InGa3Al2Sb6 (indium gallium aluminum antimonide) (P3m1), neutral Va_Sb (next to 1 Al and 3 Ga), 36-atom simulation cell
functional: r2SCAN+D3(BJ)
computed gap between the highest occupied and lowest unoccupied levels: 0.000 eV

Ti, (10-10) thin film, ~13 Å thick, outermost Ti replaced by Al
functional: DFT-LDA
average DOS within approximately ±0.2 eV of the Fermi level: 1.008 states/eV per atom

wurtzite BN, O_N, 1 out of 18
functional: SevenNet-l3i5 (machine-learned potential)
ΔE_sub: -0.86 eV

Zn3CdTe4 (P63mc)
functional: GGA-PBEsol
V/N: 29.4 A^3/atom

GeSi2 (P-3m1), (11-20) facet, 7.8 Å film with H-terminated surfaces
functional: SCAN
computed band-gap energy: 1.44 eV

Br5ClMg3, 2D form
functional: HSE
E_vac − E_VBM: 8.19 eV

TiSnS4 (titanium tin sulfide) (Imma), (110) facet, 7.5-Å-thick slab
functional: r²SCAN
electron affinity: 5.47 eV

GeNi2Pt2Si3 (Pm), neutral Va_Si (next to 4 Ni, 2 Pt and 2 Si), 32-atom simulation cell
functional: r²SCAN
average DOS within approximately ±0.4 eV of the Fermi level: 0.249 states/eV per atom

Ni2Cu5 intermetallic (C2/m), (100) facet, 4.0-Å-thick slab
functional: EAM (force field)
surface energy per unit area: 2.62 J/m²

MgSc4CdAl2 intermetallic (R-3m)
functional: DFT-LDA
average DOS within approximately ±0.4 eV of the Fermi level: 0.698 states/eV per atom

WC-type CTa, (11-20) facet, 9.1-Å-thick slab
functional: r2SCAN+SOC
average DOS within approximately ±0.2 eV of the Fermi level: 0.471 states/eV per atom

Ga2PSb (P-4m2), neutral Ga_Sb, (001) biaxial strain ε = +1%, 32-atom cell, relative to the pure elements
functional: PET-OMAD-S (machine-learned potential)
ΔEf: 1.18 eV

GeSSe (Cc)
functional: GLLB-SC
remark: doubtful
hole effective mass mh* harmonically averaged over directions: 2.170 m₀

Ge3N8Si2Sn (R3m), Al_Si (6-fold site), 1 out of 4
functional: GGA-PBE
remark: doubtful: a missing or small moment may come from starting with too little spin, or none
total magnetization of the cell: 0.003 μB
largest local spin magnetic moment μ_spin: 0.002 μB

Ti4NbN5 (titanium niobium nitride) (R-3m)
functional: SevenNet-0 (machine-learned potential)
stiffness matrix element C44: 180.4 GPa

AgAl intermetallic (R-3m)
functional: PW91
remark: doubtful
Fermi velocity averaged over the Fermi surface: 8.625 10⁵ m/s

Al3AsP2 (P3m1), Sb_P (site 4 of 4), 1 out of 16
functional: PBE+D3(BJ)
computed largest gap near EF: 1.348 eV
computed gap between the highest occupied and lowest unoccupied levels: 1.348 eV

Pb5S4Se (C2/m)
functional: GGA-PBE
V/N: 27.6 A^3/atom

MgZnO2 (magnesium zinc oxide) (R-3m), (10-10) facet, 5.3-Å-thick slab
functional: HSE06@PBE
computed band-gap energy: 2.67 eV
experiment: MgZnO2 (alloy, P63mc): band gap = 4.5 eV (film)

AsIn3Sb2 (I-4m2), (100) facet, 9.1-Å-thick slab
functional: LAK
E_vac − E_VBM: 4.78 eV

Bi, (11-20) thin film, thickness: approx. 9 Å
functional: GGA-PBE
a: 4.827 Å
lattice parameter b: 7.936 Å
mean NN distance: 3.065 Å
height difference Δz between the highest and lowest atoms: 6.702 Å

Cl3I3PbTi (P3), 2D form, layer count 2
functional: DFT-LDA
remark: doubtful
electron affinity: 5.33 eV

Ge (Ia-3), (110) facet, 7.3 Å film with H-terminated surfaces
functional: PBEsol+D3(BJ)
E_vac − E_VBM: 4.40 eV

TiSiGe (F222), (110) surface, 8.4 Å film
functional: GGA-PBE
average DOS within approximately ±0.2 eV of the Fermi level: 0.564 states/eV per atom

InGaS3 (indium gallium sulfide) (R3c), (11-20) facet, 12.7-Å-thick slab
functional: GGA-PBEsol
remark: doubtful
surface energy per unit area: 0.34 J/m²

CdGe2MgO6 (R3)
functional: GGA-PBEsol
E_form: -1.87 eV/atom

PtCu2Al2 intermetallic (C2/m), (001) facet, 13.4-Å-thick slab
functional: GGA-PBEsol
work function Φ: 3.86 eV

fluorite-type Al2Cu, (111) facet, 6.6-Å-thick slab
functional: DFT-LDA
remark: doubtful: it includes the strain energy of another functional's geometry
surface energy per unit area: 1.41 J/m²

RbKGeF6 (P3m1), (11-20) surface, 8.8 Å film
functional: HSE06@PBE
electron affinity: 2.31 eV

InI (indium iodide), (010) thin film, ~12 Å thick, outermost In replaced by K
functional: GGA-PBEsol
electron affinity: 2.15 eV

C54 Si2Ti
functional: GGA-PBEsol
a: 4.760 Å
lattice parameter b: 8.176 Å
unit cell dimension c: 8.503 Å
experiment: a = 4.8, b = 8.27, c = 8.55 Å (quoted from Rosenkranz and Frommeyer, on the paper's own axes)

wurtzite AlAs, (10-10) facet, 3.4-Å-thick slab
functional: PBE+D3(BJ)
electron affinity: 2.96 eV
experiment: AlAs (zincblende, F-43m): electron affinity = 3.5 eV (298 K)